Task: estimate the hybrid DFT (HSE06) result for a neutral O interstitial defect in Ga7LaZn5 (No. 5) (26-atom host supercell, chemical potentials taken from the elemental phases) (remark: doubtful: it includes the strain energy of another functional's geometry).
Answer: E_form -1.66 eV

Q: What does r2SCAN+D3(BJ) give for Pt on the Sn site in kesterite Cu2Se4SnZn (1/5 substitution)?
A: The theoretical gap between the highest occupied and lowest unoccupied levels is 0.000 eV.

Task: estimate the hybrid DFT (HSE06) result for the (110) surface of Co4Pt5Zn (P4/mmm) (5.7 Å film) (remark: doubtful: the cells may be in different spin or electronic states, so their differences needn't come from the stated change).
Answer: net spin moment 1.11 μB per atom

Task: estimate the hybrid DFT (HSE06) result for a neutral Pd vacancy defect (site 4 of 4) in Mg2Pd9Ta (No. 123) (24-atom simulation cell).
Answer: DOS within ~0.4 eV of E_F 0.397 states/eV per atom

Q: What does r2SCAN+D3(BJ)-ATM give for Al3BN2P2(11-20) surface (No. 156) (8.2 Å thick layer)?
A: The γ_surf is 0.77 J/m^2.

Q: What does hybrid DFT (HSE06) give for a neutral Hf antisite on the Pt site in HfNiPtZn (No. 119) (32-atom host supercell, chemical potentials taken from the elemental phases) (remark: doubtful: it includes the strain energy of another functional's geometry)?
A: The E_form is 4.09 eV.

Q: What does DFT-PBEsol give for In substituting for Ga (site 2 of 6) in Ga3P2As (P3m1) (1 in 24)?
A: The ΔE_sub is 0.47 eV.

Q: What does MACE-MPA-0+D3(BJ) (machine-learned potential) give for Ga12SSb6Sn3Te2 (No. 42)?
A: The transverse elastic wave velocity in the polycrystal is 1.867 km/s and the Debye temperature (elastic) is 204.6 K.

Task: estimate the DFT-PBEsol result for chalcopyrite As2CdSi (No. 122).
Answer: theoretical bandgap energy 0.60 eV
When it is measured, the band gap is 1.55 eV.

Task: estimate the DFT-PBEsol result for a neutral native Li interstitial in H4Li3Rh (No. 63) (48-atom simulation cell).
Answer: theoretical maximum bandgap in the neighbourhood of the Fermi energy 0.392 eV and theoretical gap between the highest occupied and lowest unoccupied levels 0.000 eV

Task: estimate the PET-OMat-S (machine-learned potential) result for Fe2PtRe (No. 12) (remark: not the ground state).
Answer: K_0 162 GPa

Task: estimate the hybrid DFT (HSE06) result for Ag6P2STe7 (No. 6).
Answer: volume 29.5 Å³/atom